{"compound": "BaCuNiAs2(100) surface", "space_group": "No. 119", "system": "film 8.4 angstroms in thickness", "method": "GGA-PBE", "vacuum work function [eV]": 3.84}
{"compound": "W2SSe3", "space_group": "No. 10", "system": "two-dimensional (2D) nanosheet, layer count 2", "method": "PBE+D3(BJ)", "E_vac − E_VBM [eV]": 4.71}
{"compound": "LaYSc2O6", "space_group": "Cm", "method": "HSE", "theoretical lowest direct band-gap energy E_dir [eV]": 5.012}
{"compound": "AuCdSn2", "space_group": "No. 164", "system": "neutral hydrogen interstitial, 36-atom host supercell", "method": "GGA-PBEsol", "remark": "doubtful: the k-mesh, or the interpolation on it, may be too coarse", "DOS within ~0.4 eV of E_F [states/eV per atom]": 0.354}
{"compound": "NaInSe2(11-20) surface", "space_group": "No. 166", "system": "film 5.9 angstroms in thickness", "method": "GGA-PBEsol", "specific surface energy [J/m^2]": 0.49}
{"compound": "In2SeS", "space_group": "No. 164", "method": "PBE+D3", "hole effective mass (harmonic mean over directions) [m0]": 0.188}
{"compound": "chalcopyrite copper indium diselenide(110) surface", "system": "film 10.2 angstroms in thickness", "method": "GGA-PBEsol", "E_vac − E_CBM [eV]": 4.48, "lab value": "CuInSe2 (I-42d): electron affinity 4.58 eV"}
{"compound": "cubic aluminum phosphide(110) surface", "system": "film 5.8 angstroms in thickness", "method": "r²SCAN", "mean nearest-neighbour (NN) spacing [angstrom]": 2.338, "geometric slab thickness excluding atomic radii [angstrom]": 4.214, "separation of the closest pair of atoms [angstrom]": 2.317}
{"compound": "TaW3S8", "space_group": "No. 25", "system": "bismuth incorporated on the tungsten sublattice (site 3 of 3), site fraction 1/6", "method": "PET-OMAD-S (machine-learned potential)", "remark": "doubtful: it includes the strain energy of another functional's geometry", "substitution energy [eV]": 5.81}
{"compound": "GaAlS3", "space_group": "No. 161", "method": "DFT-LDA", "theoretical maximum gap around the Fermi energy [eV]": 1.520, "theoretical HOMO-LUMO energy gap ΔE_HL [eV]": 1.520}
{"compound": "Ta5NbN6", "space_group": "No. 189", "system": "carbon incorporated on the nitrogen sublattice (next to 1 Nb and 4 Ta), with 16.7% carbon", "method": "r²SCAN", "cell parameter a [angstrom]": 5.231, "lattice parameter c [angstrom]": 5.826, "⟨d⟩ from the doped site to its 5 NNs [angstrom]": 2.147, "ΔV_atom/V_atom [%]": 1.030}
{"compound": "β-silicon nitride", "system": "carbon incorporated on the nitrogen sublattice (site 2 of 2), with 6.25% carbon", "method": "r²SCAN", "net magnetic moment of the simulation cell (spin only) [μ_B]": 1, "largest local spin magnetic moment μ_spin [μ_B]": 0.388}
{"compound": "Sn2Si3GeC4", "space_group": "No. 156", "method": "SevenNet-0 (machine-learned potential)", "Voigt–Reuss–Hill shear modulus [GPa]": 30.53, "Young's modulus (Voigt–Reuss–Hill average) [GPa]": 83.32, "stiffness matrix element C11 [GPa]": 204.3, "stiffness matrix element C12 [GPa]": 80.07, "stiffness matrix element C13 [GPa]": 57.36, "stiffness matrix element C33 [GPa]": 144.3}
{"compound": "Hf2CN(110) surface", "space_group": "No. 123", "system": "film 9.1 angstroms in thickness", "method": "GGA-PBEsol", "DOS within ~0.2 eV of E_F [states/eV per atom]": 0.185}
{"compound": "rock salt zinc oxide", "space_group": "No. 225", "system": "chromium incorporated on the zinc sublattice, site fraction 1/16", "method": "PBE+U", "remark": "doubtful: the moment doesn't fit the electron count, so bands are partly filled on this k-mesh", "net magnetic moment of the simulation cell (spin only) [μ_B]": 3.037, "largest local spin magnetic moment μ_spin [μ_B]": 2.772}
{"compound": "orthorhombic germanium selenide", "system": "two-dimensional (2D) nanosheet, layer count 2", "method": "rev-vdW-DF2", "E_vac − E_VBM [eV]": 4.73, "lab value": "GeSe (orthorhombic (GeS-type, Pnma)): ionisation energy 5.47 eV (photoemission)"}
{"compound": "WSeTe", "space_group": "No. 164", "system": "two-dimensional (2D) nanosheet, layer count 3", "method": "PBE+D3(BJ)", "theoretical lowest direct band-gap energy E_dir [eV]": 1.397}
{"compound": "ZrTi5N6(010) surface", "space_group": "No. 12", "system": "film 13.7 angstroms in thickness", "method": "DFT-LDA", "vacuum work function [eV]": 3.58}
{"compound": "rhombohedral graphite (C)", "space_group": "R-3m", "system": "B substituting for C, 6.25% B", "method": "GFN1-xTB (tight binding)", "theoretical HOMO-LUMO energy gap ΔE_HL [eV]": 0.000}
{"compound": "YCoC2(010) surface", "space_group": "No. 38", "system": "film 6.8 angstroms in thickness", "method": "PET-OMat-S (machine-learned potential)", "specific surface energy [J/m^2]": 2.29}
{"compound": "α-titanium trichloride", "system": "neutral titanium vacancy, 32-atom host supercell", "method": "DFT-LDA", "net magnetic moment of the simulation cell (spin only) [μ_B]": 3.685, "largest local spin magnetic moment μ_spin [μ_B]": 0.894}
{"compound": "silver(110) surface", "system": "film 5.7 angstroms in thickness", "method": "DFT-LDA", "remark": "doubtful", "DOS within ~0.2 eV of E_F [states/eV per atom]": 0.308}
{"compound": "CdAlGaS4", "space_group": "No. 5", "method": "GGA-PBEsol", "hole effective mass (harmonic mean over directions) [m0]": 0.483, "energy of mixing ΔE_mix (reference states: CdGa2S4 and CdAl2S4, both in space group I-4) [meV atom⁻¹]": 0.574}
{"compound": "AuInSeTe", "space_group": "No. 160", "method": "PET-OMat-S (machine-learned potential)", "Voigt–Reuss–Hill shear modulus [GPa]": 8.99, "Young's modulus (Voigt–Reuss–Hill average) [GPa]": 24.96, "stiffness matrix element C11 [GPa]": 64.04, "stiffness matrix element C12 [GPa]": 48.42, "stiffness matrix element C13 [GPa]": 17.28, "stiffness matrix element C33 [GPa]": 52.04}
{"compound": "Ge4S7Se", "space_group": "P3m1", "method": "PET-OMAD-S+D3(BJ) (machine-learned potential)", "E_form [eV per atom]": -0.41}
{"compound": "LiVO2", "space_group": "P4/mmm", "method": "rev-vdW-DF2", "DOS within ~0.4 eV of E_F [states/eV per atom]": 0.517, "largest local spin magnetic moment μ_spin [μ_B]": 1.261}
{"compound": "GaAlAs2", "space_group": "No. 8", "system": "neutral arsenic vacancy (site 1 of 8), 32-atom host supercell, chemical potentials taken from the elemental phases", "method": "GGA-PBE", "remark": "doubtful: it includes the strain energy of another functional's geometry", "formation enthalpy [eV]": 2.89}
{"compound": "Ta4CN", "space_group": "No. 164", "system": "neutral nitrogen-on-carbon antisite, 24-atom host supercell, chemical potentials taken from the elemental phases", "method": "r²SCAN", "remark": "doubtful: it includes the strain energy of another functional's geometry", "formation enthalpy [eV]": -0.67}
{"compound": "LiCoAs", "space_group": "No. 129", "system": "neutral cobalt vacancy, 24-atom host supercell", "method": "GGA-PBEsol", "remark": "doubtful", "DOS within ~0.4 eV of E_F [states/eV per atom]": 0.583}
{"compound": "CdB4Sn", "space_group": "No. 47", "system": "neutral nitrogen interstitial, 24-atom host supercell, chemical potentials taken from the elemental phases", "method": "GGA-PBEsol", "formation enthalpy [eV]": 5.13}
{"compound": "Sn3MgO4", "space_group": "No. 38", "system": "two-dimensional (2D) nanosheet, 1-layer", "method": "PBE+D3(BJ)", "average electron effective mass [m0]": 0.57}
{"compound": "BaEuSi4", "space_group": "P-3m1", "system": "neutral Ba vacancy, 24-atom cell", "method": "r²SCAN", "remark": "doubtful", "net magnetic moment of the simulation cell (spin only) [μ_B]": 27.89}